Simulation summary

Ga2AsSb (P3m1), (11-20) surface, 8.4 Å film; PBE+D3(BJ); ionization energy 4.92 eV
RhCo (Pmmn); LDA; Poisson's ratio (Hill) 0.304; v_L (polycrystal) 6.168 km/s; v_t (polycrystal) 3.273 km/s; Debye temperature derived from elastic moduli 478.2 K
WMoO4 (P-6m2), Sc substituting for W, 1 in 4; PBE+D3(BJ) (remark: doubtful: the moment doesn't fit the electron count, so bands are partly filled on this k-mesh); total spin moment per cell 0.552 μ_B; largest local magnetic moment (spin contribution) 0.092 μ_B
Heusler Co2MnSi (Fm-3m), (110) surface, 7.9 Å film; GGA-PBEsol; average nearest-neighbor distance ⟨d_NN⟩ 2.350 Å; film thickness (nucleus to nucleus) 6.117 Å; shortest interatomic distance d_min 2.290 Å
rhombohedral scandium aluminate (ScAlO3) (R3c, #161); GGA-PBEsol; wavenumber of the lowest-lying optical phonon at the Brillouin zone centre (negative if imaginary) 236.1 1/cm; orientationally averaged electronic relative permittivity ε_r,∞ 4.228; mean long-wavelength refractive index 2.056; refractive index difference n_e − n_o -0.061
MgCdZnCuO4 (Pm); SevenNet-l3i5 (machine-learned potential); bulk modulus B 102 GPa
tetragonal O4SiSn (I4_1md, #109); LDA; hole effective mass (harmonic mean over directions) 1.378 mₑ
CsCl-type LaZn; r²SCAN; unit-cell parameter a 3.753 Å [experimental value: a = 3.76 Å (diffraction)]
FeNi3, thin film exposing the (111) face, ca. 10 Å thick; GGA-PBE; calculated energy gap 0.00 eV
rhombohedral Al2GaInO6 (R3, #146), neutral Ga vacancy (V_Ga), vs. pure elements, 40 atoms/cell; GGA-PBE; energy of formation 8.23 eV
monoclinic Pb6S5Se (C2/m, #12), (1 0 0) slab, 19.2 Å thick film; RPBE; electron affinity χ 3.79 eV
tetragonal Ge2SiSn (P-4m2, #115), Ga atom occupying a Si lattice site (Ga_Si), 12.5% Ga doping; GGA-PBE; unit-cell parameter a 4.167 Å; c-axis length 5.952 Å; average nearest-neighbor distance at the 4-coordinate dopant site 2.518 Å; ΔV_atom/V_atom 0.514 %
AgSn2 (Fm-3m), (111) surface, 3.9 Å film; GGA-PBE; average nearest-neighbor distance ⟨d_NN⟩ 2.903 Å; film thickness (nucleus to nucleus) 1.717 Å; shortest interatomic distance d_min 2.903 Å
monoclinic Al2Cl3Ga2P3 (C2, #5); GGA-PBEsol; wavenumber of the lowest-lying optical phonon at the Brillouin zone centre (negative if imaginary) 79.33 1/cm
2H-copper indium oxide (P6_3/mmc, #194), neutral In vacancy (V_In), supercell size: 32 atoms; GGA-PBEsol; total spin moment per cell 2.999 μ_B; largest local magnetic moment (spin contribution) 0.225 μ_B
rhombohedral MgO6Si2Zn (R3, #146), Sb atom occupying a Si lattice site (Sb_Si) (site 1 of 2), 1 of 8 replaced; MACE-MPA-0 (machine-learned potential); substitution energy 5.52 eV
corundum-type indium sesquioxide, (0001) slab, 7.3 Å thick film; r²SCAN; electron affinity χ 4.64 eV [experimental value: In2O3 (Ia-3): electron affinity = 4.5 eV]
orthorhombic CuNiPtZn (Pmm2, #25), (1 1 0) slab, 6.5 Å thick film; GGA-PBE (remark: doubtful); D(E) averaged from about 0.2 eV below to about 0.2 eV above E_F 0.749 states/eV per atom
Na3OCl (Pm-3m), neutral Li interstitial, 40-atom cell, from the pure elements; r²SCAN; energy of formation 2.14 eV
monoclinic CoNi3Si4 (Pm, #6); GGA-PBEsol; unit-cell parameter a 5.117 Å; lattice constant b 3.262 Å; c-axis length 5.611 Å
tetragonal Ga2Th (I4_1/amd, #141), In atom occupying a Ga lattice site (In_Ga), doped at 1 in 20, biaxially strained by +1.6% in the (001) plane; PET-OMat-S (machine-learned potential); substitution energy 0.81 eV
orthorhombic ClHgS2Sb (Pnma, #62); GGA-PBE; CBM effective mass 0.30 mₑ
tetragonal Cd2STe (P-4m2, #115); GGA-PBE; unit-cell parameter a 4.429 Å; c-axis length 6.238 Å
cobalt (Co), thin film exposing the (10-10) face, ca. 11 Å thick; GGA-PBE; unit-cell parameter a 2.493 Å; lattice constant b 4.023 Å; average nearest-neighbor distance ⟨d_NN⟩ 2.445 Å; geometric thickness (center to center of the outermost atoms) 9.179 Å
In6STe5, 2D sheet; HSEsol; calculated energy gap 2.34 eV
c-boron phosphide, (1 1 0) slab, 11.2 Å thick film; GGA-PBEsol; electron affinity χ 5.40 eV
dhcp aluminum (P6_3/mmc, #194), Ge on a lattice site (Ge_Al) (site 1 of 2), doped at 1 in 36, biaxially strained by +2% in the (0001) plane; GGA-PBEsol; substitution energy 0.32 eV
monoclinic Al2GaP3 (Cc, #9), (0 1 0) slab, 11.7 Å thick film; GGA-PBE; average nearest-neighbor distance ⟨d_NN⟩ 2.358 Å; film thickness (nucleus to nucleus) 10.11 Å; shortest interatomic distance d_min 2.336 Å
orthorhombic lanthanum scandate; r²SCAN (remark: doubtful: it includes the strain energy of another functional's geometry); E_f -3.88 eV per atom
hexagonal HfN2Zr (P-6m2, #187), neutral Hf vacancy (V_Hf), vs. pure elements, 36 atoms/cell; GGA-PBE; energy of formation 3.73 eV
tetragonal CoFe4 (I4/m, #87); GGA-PBEsol; D(E) averaged from about 0.2 eV below to about 0.2 eV above E_F 0.728 states/eV per atom; spin polarization ratio near the Fermi energy 18.37 %; largest local magnetic moment (spin contribution) 2.413 μ_B
tetragonal Ag3Al4 (I4/mmm, #139), Au atom occupying an Ag lattice site (Au_Ag) (next to 12 Ag), 16.7% Au doping; GGA-PBEsol (remark: doubtful); D(E) averaged from about 0.4 eV below to about 0.4 eV above E_F 0.306 states/eV per atom